Q: What does DFT-PBE give for hcp aluminum (P6_3/mmc) (remark: without LO-TO splitting)?
A: The highest zone-center phonon frequency is 310 cm⁻¹.

Task: estimate the MACE-MPA-0 (machine-learned potential) result for rock-salt scandium monoselenide (under uniaxial strain of +0.8% in the [111] direction) (remark: without LO-TO splitting).
Answer: highest zone-center phonon frequency 192 cm⁻¹

Task: estimate the SevenNet-l3i5+D3(BJ) (machine-learned potential) result for GaAl2Bi3 (Imm2) (remark: without LO-TO splitting).
Answer: highest zone-center phonon frequency 239 cm⁻¹

Q: What does SevenNet-l3i5+D3(BJ) (machine-learned potential) give for K2CdF2Br2 (P4/mmm) (remark: without LO-TO splitting)?
A: The highest zone-center phonon frequency is 348 cm⁻¹.

Q: What does DFT-PBE give for rhombohedral GaSc3O6 (R-3) (remark: without LO-TO splitting)?
A: The highest zone-center phonon frequency is 624 cm⁻¹.

Task: estimate the SevenNet-l3i5 (machine-learned potential) result for rhombohedral ordered InSb0.8As0.2 (R3m) (remark: without LO-TO splitting).
Answer: highest zone-center phonon frequency 190 cm⁻¹

Q: What does DFT-PBEsol give for orthorhombic Ga2AlAs3 (Imm2) (biaxial ε∥ = -0.8%, (001) plane) (remark: without LO-TO splitting)?
A: The highest zone-center phonon frequency is 361 cm⁻¹.

Task: estimate the PBE+D3(BJ) result for trigonal hafnium ditelluride (P-3m1) (remark: without LO-TO splitting).
Answer: highest zone-center phonon frequency 187 cm⁻¹

Task: estimate the PET-OMat-S (machine-learned potential) result for hexagonal VSiC2 (P6_3mc) (remark: without LO-TO splitting).
Answer: highest zone-center phonon frequency 754 cm⁻¹

Q: What does DFT-PBEsol give for tetragonal SrFI (P4/nmm) (remark: without LO-TO splitting)?
A: The highest zone-center phonon frequency is 289 cm⁻¹.

Task: estimate the DFT (LDA) result for BaAlSiH (P3m1) (-2.4% biaxial strain in the (0001) plane) (remark: without LO-TO splitting).
Answer: highest zone-center phonon frequency 1256 cm⁻¹

Task: estimate the r2SCAN+rVV10 result for 1T-hafnium disulfide (P-3m1) (remark: without LO-TO splitting).
Answer: highest zone-center phonon frequency 335 cm⁻¹
Measurements on it find a highest zone-centre phonon of 337.4 cm⁻¹ (1T, single crystal, 300 K, Raman scattering).